Computed values

formula & space group & method & remark & volume [Å³/atom] & expt. \\
\hline
wurtzite AlN & - & GGA-PBEsol & - & 10.5 & volume = 10.43 Å³/atom (diffraction) \\
rock-salt KCl & - & GGA-PBE & - & 32.1 & volume = 30.94 Å³/atom (diffraction) \\
tetragonal PbTiO3 & P4mm & r²SCAN+rVV10 & doubtful: it relaxed to a cell whose proportions differ from the given one's by over 8% & 12.7 & volume = 12.62 Å³/atom (298 K, diffraction) \\
Mg$_{3}$ZnO$_{4}$ & Pm-3m, #221 & PET-OMat-S (machine-learned potential) & - & 9.8 & - \\